K2Pt (P63/mmc) | DFT (r2SCAN) | atomic volume 29.7 Å³ per atom
orthorhombic Cs3PdAu (Pnma, #62) | DFT (PBE) | D_calc 4.33 g/cm3 | decomposition energy ΔE_d (compound minus competing phases) 53 meV/atom | crystal binding energy relative to isolated atoms 1.86 eV atom⁻¹
wolframite-type FeVO4 (P2/c, #13) | r2SCAN+rVV10 | atomic volume 9.8 Å³ per atom; vs observed: FeVO4 (Cmcm): volume = 11.86 Å³/atom (diffraction)
hexagonal LuAlO3 (P63/mmc, #194) | hybrid DFT (HSE06) | calculated smallest valence-to-conduction band separation at the same k-point 5.39 eV | D_calc 7.30 g/cm3; vs observed: LuAlO3 (perovskite, Pnma): density = 8.34 g/cm³ (single crystal)
TiO2 (C2/m) | DFT (r2SCAN) | atomic volume 12.5 Å³ per atom; vs observed: TiO2 (P42/mnm): volume = 10.39 Å³/atom (diffraction)
tetragonal LiCu2PS4 (I-42m, #121) | hybrid DFT (HSE06) | calculated smallest valence-to-conduction band separation at the same k-point 2.97 eV | D_calc 3.35 g/cm3 | decomposition energy ΔE_d (compound minus competing phases) -10 meV/atom
orthorhombic CsCeCuS3 (Cmcm, #63) | r2SCAN+rVV10 | formation energy per atom -1.63 eV atom⁻¹
D019 Ti3Sn (P63/mmc, #194) | DFT (r2SCAN) | atomic volume 17.8 Å³ per atom